{"compound": "AlIn₂As₃", "space_group": "No. 119", "method": "r2SCAN meta-GGA", "elastic Debye temperature [K]": 286.7}
{"compound": "Bi₂GaIn", "space_group": "No. 156", "method": "DFT (PBEsol)", "volume [Å³/atom]": 34.8}
{"compound": "SnO", "system": "sheet", "method": "DFT (PBEsol)", "remark": "doubtful", "lattice constant b [Å]": 3.755}
{"compound": "NiCo₃Fe₄", "space_group": "No. 123", "system": "+2.25% shear strain between [100] and [001]", "method": "PET-OMat-S (machine-learned potential)", "energy relative to the unstrained cell [meV/atom]": 2.001, "shear stress [GPa]": 2.494}
{"compound": "ScInO3", "space_group": "R32", "system": "+1% biaxial strain in the (0001) plane", "method": "HSE06 hybrid DFT", "theoretical band gap [eV]": 4.40}
{"compound": "ZrZnI₆", "space_group": "No. 146", "system": "+1.5% shear strain between [11-20] and [1-100]", "method": "PBE+D3(BJ)", "electron effective mass [m_e]": 0.63}
{"compound": "cubic sodium selenoantimonate", "method": "PET-OMat-S (machine-learned potential)", "lowest optical phonon at the zone centre (negative if imaginary) [cm⁻¹]": 49.67}
{"compound": "HgCdSTe", "space_group": "No. 3", "method": "DFT (PBE)", "volume [Å³/atom]": 28.3}
{"compound": "rock-salt titanium carbide", "method": "CHGNet 0.3.0 (machine-learned potential)", "shear modulus (Hill average) [GPa]": 102.8, "Young's modulus (Hill average) [GPa]": 274.1, "elastic constant C11 [GPa]": 443.3, "elastic constant C12 [GPa]": 190.8, "elastic constant C44 [GPa]": 89.53, "Poisson's ratio (Hill average)": 0.334, "measured": "shear modulus 186 GPa (single crystal, 298 K, carbon-deficient, C/Ti 0.91), Young's modulus 450 GPa, C11 512 GPa (single crystal), C12 110 GPa (single crystal), C44 175 GPa (cubic, single crystal, 298 K), Poisson's ratio 0.19 (ceramic, 298 K, hot-pressed, pulse echo overlap)"}
{"compound": "GaIn₃P₂As₂", "space_group": "No. 8", "system": "+2% biaxial strain in the (001) plane", "method": "DFT (PBE)", "energy relative to the unstrained cell [meV/atom]": 6.065, "mean in-plane stress, positive in tension [GPa]": 1.840}
{"compound": "ZnCdMg₂O₄", "space_group": "No. 8", "method": "HSE06 hybrid DFT", "theoretical band gap [eV]": 2.39}
{"compound": "AlIn₃N₄", "space_group": "No. 6", "system": "-2% uniaxial strain along [100]", "method": "DFT-LDA", "hole mass (harmonic mean over directions) [m_e]": 0.215}